Li8SrCaB4O12 (space group P2/m) was studied in MACE-MPA-0 (machine-learned potential), where its V/N equals 10.7 Å³/atom.

LaNi3Pb2 (space group P6/mmm) (at 3 GPa) was studied in SevenNet-l3i5 (machine-learned potential), where its V/N equals 19.1 Å³/atom.

SrSnO3 (space group P4/mbm) (-2.25% biaxial strain in the (001) plane) was studied in rigid-ion Morse (force field), where its V/N equals 13.0 Å³/atom. Experiment gives unstrained SrSnO3 (Pnma) a volume of 13.13 Å³/atom (diffraction).

Within DFT (PBEsol), YVAl6 (space group Fmm2) is found to have a V/N of 16.7 Å³/atom.

Within PBE+D3(BJ), PdPbBi (space group I4mm) (+1% biaxial strain in the (001) plane) is found to have a V/N of 24.2 Å³/atom.

Within MACE-MPA-0 (machine-learned potential), wurtzite MgTe (at 2 GPa) is found to have a V/N of 32.8 Å³/atom. As measured, MgTe (P63mc) at ambient pressure has a volume of 32.42 Å³/atom (diffraction).

IrNi3GeSi3 (space group Pm) was studied in optB88-vdW, where its V/N equals 13.5 Å³/atom.

RuO4 (space group P-43n) was studied in PET-MAD-S 1.6+D3(BJ) (machine-learned potential), where its V/N equals 15.2 Å³/atom.

NbSnO4 (space group Cmmm) was studied in SevenNet-0 (machine-learned potential), where its V/N equals 12.5 Å³/atom.

SrMgOS (space group R3m) (at 12 GPa) was studied in PET-MAD-S 1.6 (machine-learned potential), where its V/N equals 15.6 Å³/atom.

ordered AgCl0.8Br0.2 (space group C2/m) (+1.5% biaxial strain in the (001) plane) was studied in DFT (PBEsol), where its V/N equals 20.9 Å³/atom.

Within DFT (PBEsol), PdAuAg2 (space group Pmm2) (-1% biaxial strain in the (001) plane) is found to have a V/N of 16.0 Å³/atom.

B2NAs (space group P-6m2) was studied in rev-vdW-DF2, where its V/N equals 14.6 Å³/atom.

Within PBE+D3(BJ), orthorhombic SiS2 (-1.5% uniaxial strain along [010]) is found to have a V/N of 23.6 Å³/atom. Experimentally, unstrained SiS2 (Ibam) has a volume of 24.96 Å³/atom (diffraction).

Within PBE+D3(BJ), AlB5P6 (space group Amm2) is found to have a V/N of 16.3 Å³/atom.

ordered Zr0.5Ti0.5N (space group P4/mmm) was studied in revTPSS, where its V/N equals 10.9 Å³/atom.

B1 PbSe (-2% biaxial strain in the (001) plane) was studied in DFT (PBEsol), where its V/N equals 27.9 Å³/atom. As measured, unstrained PbSe (Fm-3m) has a volume of 28.71 Å³/atom (diffraction).

Within SevenNet-l3i5 (machine-learned potential), cubic fluorite SnO2 is found to have a V/N of 11.3 Å³/atom. Experiment gives SnO2 (P42/mnm) a volume of 11.92 Å³/atom (diffraction).

Within DFT (PBE), Ni3Ru4 (space group C2/m) is found to have a V/N of 12.6 Å³/atom.

Within PW91, Sc2InN3 (space group P-3m1) is found to have a V/N of 12.1 Å³/atom.

zinc-blende ZnO was studied in MS2, where its V/N equals 11.9 Å³/atom. In experiments on ZnO (P63mc), the volume is 11.90 Å³/atom (298 K, diffraction).

WCo3PtNi3 (space group P-4m2) (+1% uniaxial strain along [110]) was studied in EAM (force field), where its V/N equals 11.8 Å³/atom.

Within PET-OMAD-S (machine-learned potential), SnSe (space group Pnma) is found to have a V/N of 25.6 Å³/atom. When SnSe (Fm-3m) is measured, the volume is 27.27 Å³/atom (diffraction).

CoMg3O4 (space group Pm) was studied in DFT (PBEsol), where its V/N equals 11.7 Å³/atom.